Ta₂AlC MAX phase (P6₃/mmc), (0001) slab by r2SCAN meta-GGA -> surface energy 2.6 J/m²
hexagonal CaAuSb (P6₃mc) by r2SCAN meta-GGA -> bulk modulus 50 GPa
monoclinic La₂Rh₂Sn (C2/c), (111̄) slab by r2SCAN meta-GGA -> surface energy 1.0 J/m²
triclinic LiCaP₃O₉ (P1̄) by r²SCAN+rVV10 -> volume 12 Å³ per atom; vs lab value: volume 11.76 Å³/atom (296 K, diffraction)
orthorhombic TiSbTe (Immm) by r²SCAN+rVV10 -> volume 23 Å³ per atom
V2RuB2 (Cmmm) by r2SCAN meta-GGA -> formation energy -0.7 eV per atom
Zn2SiO4 (I-42d) by HSE06 hybrid DFT -> calculated least direct gap 4.81 eV; vs lab value: Zn2SiO4 (willemite, R-3): band gap 5.4 eV
monoclinic Ta₂Cr₂C₃ (C2/m) by r2SCAN meta-GGA -> volume 11 Å³ per atom
tetragonal Ba₂Ca₂As₂O (I4/mmm) by HSE06 hybrid DFT -> calculated least direct gap 1.08 eV
rhombohedral Li₂GeTeO₆ (R3) by r2SCAN meta-GGA -> formation energy -1.7 eV per atom
tetragonal ZnSO₄ (I4̄) by r2SCAN meta-GGA -> bulk modulus 19 GPa
monoclinic NiZr₂Te₄ (Cm) by r²SCAN+rVV10 -> volume 26 Å³ per atom
Ba2ZnWO6 (Fm-3m) by HSE06 hybrid DFT -> calculated band gap 4.5 eV
tetragonal PrMn₂Si₂ (I4/mmm) by r2SCAN meta-GGA (remark: 4f moments left out) -> magnetic moment 0.0 μB per atom
tetragonal CuMg₂InS₄ (I4̄2m) by r²SCAN+rVV10 -> bulk modulus 68 GPa
hexagonal DyMgIn (P6̄2m), element: In by r²SCAN, initial state alone -> mean initial-state estimate of the In 3d5/2 binding energy 443.47 eV, range of the initial-state estimates of In 3d5/2 over the sites 0.39 eV
monoclinic Fe₂O(PO₄) (C2/c) by PBEsol+DMFT at 600 K -> magnetic ions' share of the states at the poorer edge of that gap 54 %
Rb2AlH5 (P4/mmm) by r2SCAN meta-GGA -> energy to give off H2 0.96 eV per molecule, mass that the first step gives off as H2 0.99 %
orthorhombic Ca₃Zn₂Ge₃ (Cmcm) by r2SCAN meta-GGA (remark: metallic, and in good metals electrons carry most of the heat) -> Debye mean of the sound speeds 3.35 km/s, highest sound speed in any direction 5.34 km/s, lowest sound speed in any direction 2.57 km/s, acoustic impedance of a polycrystal 22.7 MRayl, least lattice thermal conductivity at 300 K by Cahill's model 0.74 W/(m K)
Ba3Sr3Bi2N2 (P63/mmc) by HSE06 hybrid DFT -> magnetic moment 0.0 μB per atom
monoclinic TiTa₄ (C2/m) by r2SCAN meta-GGA -> magnetic moment 0.0 μB per atom
Cu, spin-paired calculation by r2SCAN meta-GGA -> shear modulus 57.6 GPa, Young's modulus 155 GPa; vs lab value: Cu (Fm-3m): Young's modulus 129.8 GPa (298 K, OFHC grade); Cu (fcc, Fm-3m): shear modulus 48.3 GPa
rhombohedral Ba₂Sr(PO₄)₂ (R3̄m) by AFQMC on cohesion (with the RPA's size correction) -> cohesive energy by AFQMC 5.816 eV per atom, share of the cohesive energy that comes from correlation 34 %
rhombohedral Y₂MnAl₃ (R3̄m) by GGA-PBEsol -> bulk modulus 81 GPa